First-principles data

1. ordered Pd2In0.5Ga0.5Al2 in #12, under an applied pressure of 6 GPa: r2SCAN meta-GGA atomic volume 16.0 Å^3/atom
2. Ge3TiO8 in #10: r2SCAN meta-GGA atomic volume 9.6 Å^3/atom
3. Ba2ZnP2 in #72: DFT (PBEsol) atomic volume 27.5 Å^3/atom
4. Sr3SeTe2 in P-3m1: DFT-LDA atomic volume 32.7 Å^3/atom
5. ε-InSe in P-6m2, +0.8% uniaxial strain along [0001]: r2SCAN+D3(BJ) atomic volume 29.7 Å^3/atom
6. Cd2Sn2As2BiSb in C2, at 1 GPa: DFT-LDA atomic volume 30.4 Å^3/atom
7. WP2 in #71: PET-OMat-S (machine-learned potential) atomic volume 15.2 Å^3/atom; vs experimental value: WP2 (Cmc21): volume 14.64 Å³/atom (diffraction)
8. ordered SrSe0.8Te0.2 in #71, uniaxial strain ∥ [001]: +1.2%: PET-OMat-S (machine-learned potential) atomic volume 32.8 Å^3/atom
9. SrCdC2N4 in #166, (2,2) superlattice: PET-OMat-S (machine-learned potential) atomic volume 15.6 Å^3/atom
10. Ba2ScRuO6 in #225: DFT (PBEsol) (remark: not the ground state) atomic volume 13.2 Å^3/atom
11. MoAl2 in #65: PET-OMat-S (machine-learned potential) atomic volume 15.3 Å^3/atom
12. Ga3GeCN3 in #6, under an applied pressure of 3 GPa: BEEF-vdW atomic volume 11.8 Å^3/atom
13. GeSi5 in #36: r2SCAN meta-GGA atomic volume 22.0 Å^3/atom
14. NiAlIn in F-43m: HSE06 hybrid DFT atomic volume 17.3 Å^3/atom
15. Sc3Ni2Hg in #123: r2SCAN meta-GGA atomic volume 17.5 Å^3/atom
16. Si2CGe in Pmn21: DFT-LDA atomic volume 14.3 Å^3/atom
17. Al2SiO in #122: DFT (PBEsol) atomic volume 15.4 Å^3/atom
18. orthorhombic LaScO3, uniaxial strain ∥ [010]: -1.2%: DFT (PBEsol) atomic volume 13.0 Å^3/atom; vs experimental value: unstrained LaScO3 (Pnma): volume 13.31 Å³/atom (diffraction)
19. SrGeF6 in #225: r2SCAN+rVV10+SOC atomic volume 18.4 Å^3/atom
20. CsPbBiCl6 in #149: PET-MAD-S 1.6 (machine-learned potential) atomic volume 39.3 Å^3/atom
21. ordered In0.4Ga0.4Al0.2As in #119: PET-OMAD-S (machine-learned potential) atomic volume 24.9 Å^3/atom
22. TaMoSi2C4 in #156, under an applied pressure of 4 GPa: PET-OMAD-S (machine-learned potential) atomic volume 11.6 Å^3/atom
23. SnSi2C3 in #44: GAM atomic volume 12.0 Å^3/atom
24. K4BeP2 in R-3m: PET-OMat-S (machine-learned potential) atomic volume 32.7 Å^3/atom; vs experimental value: volume 32.36 Å³/atom (diffraction)